Computed values

crystal  space group  case  functional  remark  result  measured
CuMo  P4/mmm  -  v2-sregTM  -  N(E) within ~0.2 eV of E_F 0.704 states/eV per atom; mean Fermi velocity ⟨v_F⟩ 5.717 10⁵ m/s  -
As4Hg2PbSn  I-42m  -  DFT-HSE06  -  lowest Γ-point phonon frequency excluding acoustic modes (imaginary reported as negative) 17.86 cm-1  -
NaHF  C2/m  -  DFT-PBEsol  doubtful  unit cell dimension c 7.218 Å  -
C2ClNO  P-1  at a pressure of 3 GPa  HSE06+D3(BJ)  without LO-TO splitting  highest optical phonon frequency at Γ 2376 cm-1  -
tetragonal GeO2  -  ε_biax = -1% in the (110) plane  PBE0  -  theoretical band gap 4.7 eV  unstrained GeO2 (rutile, P42/mnm): band gap 4.68 eV (10 K, optical absorption)
In3Pd3Pt3Sc2Zr  Imm2  -  HISS  -  volume 18 Å3/atom  -
AlKSeTe  I2_12_12_1  ε_[010] = +3.6%, uniaxial  DFT-r2SCAN  -  volume 33 Å3/atom  -
Zn7Se4S2Te  Cm  -  DFT-PBEsol  -  hole effective mass (harmonic mean over directions) 0.312 m0; G_Hill 29.53 GPa; Hill Young's modulus E_H 77.03 GPa; maximum phonon frequency at Γ (simulation cell) 320.4 cm-1; formation energy referenced to the Imm2 phases of Zn7Se6Te and Zn7S6Te 3.136 meV atom⁻¹; Poisson's ratio (Voigt–Reuss–Hill average) 0.304  -
LaZn2AlGe  Imm2  -  DFT-PBEsol  -  heat of formation -0.5 eV per atom  -
Ca3S4Sr  P4/mmm  -  DFT-r2SCAN  -  heat of formation -2.4 eV per atom  -
BaIrP2Rh  I-4m2  -  DFT-r2SCAN  -  intrinsic resistivity at 300 K 35 μΩ-cm  -
ZnSe  I4/m  -  DFT-PBEsol  -  lowest Γ-point phonon frequency excluding acoustic modes (imaginary reported as negative) 41.70 cm-1  -